First-principles data

compound, symmetry, system, functional, remark, result, expt.
InAl3N3Sb, "Cm, #8", -, optB88-vdW, -, D(E) averaged from about 0.2 eV below to about 0.2 eV above EF 0.225 states/eV per atom, -
Ti2AuNiCu2In2, "P-4m2, #115", -, r2SCAN+rVV10, -, D(E) averaged from about 0.2 eV below to about 0.2 eV above EF 0.300 states/eV per atom, -
C16H8N2, "P-1, #2", at 3 GPa, HSE06+D3, -, cell length a 3.557 Å; lattice parameter b 7.995 Å; c-axis lattice parameter 8.738 Å; theoretical density 1.627 g/cm3; ⟨dNN⟩ 1.166 Å; minimum first-shell distance around N 1.155 Å, "C16H8N2 (P-1): a = 3.798, b = 8.391, c = 9.099 Å (103 K, X-ray diffraction, on the paper's own axes)"
SrCrO2, "P4/mmm, #123", -, optB88-vdW, not the ground state, V/N 13.7 Å^3/atom, -